* manganese zinc oxide (Mn4ZnO8) (C2/m), (001) plane strained biaxially by +2.4%: PBE net magnetic moment μ 0.14 μB/atom
* VSSe, sheet, on the lattice of MoSSe: HSE06 net magnetic moment μ 0.33 μB/atom
* CaMnBi2 intermetallic (P4/nmm), under +1.5% shear between [110] and [001]: PBE (remark: not the ground state) net magnetic moment μ 0.93 μB/atom
* CrVSe2Te2 (P-6m2), -3% biaxial strain in the (0001) plane: PBE net magnetic moment μ 0.13 μB/atom
* Co3Fe2Ni5 intermetallic (P4/mmm): PBEsol net magnetic moment μ 1.42 μB/atom
* L10 NiFe (P4/mmm): LAK net magnetic moment μ 1.79 μB/atom [lab value: Fe0.5Ni0.5 (alloy, Fm-3m): saturation moment per atom 1.69 μB (experimental value quoted from Swartzendruber et al.)]
* Heusler Co2FeSi: r2SCAN net magnetic moment μ 1.50 μB/atom [lab value: saturation moment per atom 1.5 μB (L2_1 Heusler)]
* Fe5Pt3 intermetallic (Im-3m), constrained to the Fe5Ni3 lattice: SCAN net magnetic moment μ 1.96 μB/atom
* Fe4Co (Fmmm): PBEsol net magnetic moment μ 2.19 μB/atom
* TiCo2Al (P4/mmm): PBEsol net magnetic moment μ 0.17 μB/atom [lab value: TiCo2Al (Heusler): saturation moment per atom 0.185 μB]
* Ni15Al4 intermetallic (P4/mmm): PBEsol net magnetic moment μ 0.24 μB/atom
* Ru4HgPb intermetallic (P-6m2): PBE (remark: doubtful) net magnetic moment μ 0.38 μB/atom
* lanthanum vanadium tantalum oxide (LaVTaO6) (P312): PBE net magnetic moment μ 0.11 μB/atom
* Ti2MnFe intermetallic (P4/mmm): PBEsol net magnetic moment μ 0.13 μB/atom
* CrOCl, atomically thin sheet: PBEsol net magnetic moment μ 1.00 μB/atom
* ε-HFeO2 (Pmn21): r2SCAN net magnetic moment μ 1.25 μB/atom
* Co3Ni4Cu intermetallic (P3m1), under biaxial strain of -3% in the (10-10) plane, other dimensions fixed: PBEsol net magnetic moment μ 0.91 μB/atom
* potassium palladium chromium oxide (K2Pd3CrO6) (R-3m): PBE+U net magnetic moment μ 0.17 μB/atom
* rubidium potassium manganese oxide (Rb2K4Mn2O5) (P42/mnm): PBE+U net magnetic moment μ 0.00 μB/atom
* HfWTi2O8 (Cmmm): BLYP net magnetic moment μ 0.15 μB/atom
* TiVO4, sheet, +0.75% uniaxial strain in its plane, at right angles to a shortest lattice vector: WC net magnetic moment μ 0.17 μB/atom
* NbVS3Te (P3m1): r2SCAN net magnetic moment μ 0.05 μB/atom
* K3MnNiO4 (Cmcm): r2SCAN net magnetic moment μ 0.44 μB/atom
* lithium zinc vanadium fluoride (Li2ZnVF7) (Imma): PBE+U net magnetic moment μ 0.18 μB/atom